First-principles data

hexagonal Mn3Ir (P6_3/mmc, No. 194) (+4.5% strain along the [1-100] axis, no transverse cell relaxation) was studied in SevenNet-0 (machine-learned potential), where its E_strained − E_unstrained equals 30.47 meV/atom and its σ_uniaxial (tensile > 0) equals 17.46 GPa. cubic PbSiO3 (lead metasilicate) (Pm-3m, No. 221) was studied in MACE-MPA-0 (machine-learned potential), where its bulk modulus K equals 148 GPa. Experiment gives PbSiO3 (P2/c) a bulk modulus of 52 GPa (synchrotron X-ray diffraction in a diamond anvil cell with helium). Na2ZrMoO6 (R3) was studied in PBEsol, where its cell volume per atom equals 12 Å³/atom. A sheet of As6SSe4Te4 was studied in PET-OMat-S+D3(BJ) (machine-learned potential), where its enthalpy of formation equals 0.0 eV/atom. cubic perovskite STO was studied in PBE, where its calculated minimum direct band gap equals 2.267 eV. When it is measured, the smallest direct gap is 3.75 eV (cubic perovskite). monoclinic ordered SnGe0.5Si1.5N4 (Pm, No. 6) ([001] axis strained uniaxially by +2.4%) was studied in PBE (remark: doubtful), where its hole effective mass (harmonic mean over directions) equals 3.038 m_e. Within PBEsol, monoclinic ordered Sn0.2Ge0.8Se0.4Te0.6 (Cm, No. 8) is found to have an enthalpy of formation of -0.2 eV/atom. Within PBE+D3(BJ), monoclinic InGa5N6 (Cm, No. 8) is found to have a CBM effective mass of 0.14 m_e. Within PBE+D3(BJ), monoclinic W2MoS4Se2 (Cm, No. 8) is found to have a cell volume per atom of 18 Å³/atom. rhombohedral Bi2PtSnO6 (R-3, No. 148) was studied in LAK, where its mean density of states in a window of roughly ±0.2 eV centred on EF equals 0.289 states/eV per atom. Within PBEsol, orthorhombic ordered In0.5Al0.5As0.5Sb0.5 (Pmm2, No. 25) (lattice fixed to that of InAlPSb) (remark: without LO-TO splitting) is found to have a highest optical phonon frequency at Γ of 342 1/cm. monoclinic HfWV2S8 (P2/m, No. 10) was studied in MACE-MPA-0 (machine-learned potential) (remark: without LO-TO splitting), where its highest optical phonon frequency at Γ equals 384 1/cm. tetragonal FePt3 (P4/mmm, No. 123) (pressurized to 6 GPa) was studied in PBEsol, where its mean density of states in a window of roughly ±0.4 eV centred on EF equals 0.886 states/eV per atom and its maximum spin magnetic moment on a single atom equals 3.270 Bohr magnetons. In the lab, FePt3 (Pm-3m) at ambient pressure shows an ordered moment of 3.3 μB (for Fe, neutron diffraction). orthorhombic Ni3Cu3Sn2 (Pmm2, No. 25) was studied in PET-OMat-S (machine-learned potential), where its cell volume per atom equals 14 Å³/atom. 4H-silicon carbide (P63mc symmetry prior to optimization) was studied in rev-vdW-DF2, where its enthalpy of formation equals -0.3 eV/atom. When SiC (P63mc) is measured, the formation enthalpy is -66.6 kJ/mol (4H). Within r2SCAN, cubic hafnia (remark: doubtful) is found to have a cell volume per atom of 11 Å³/atom. Measurements on it find a volume of 11.15 Å³/atom (diffraction).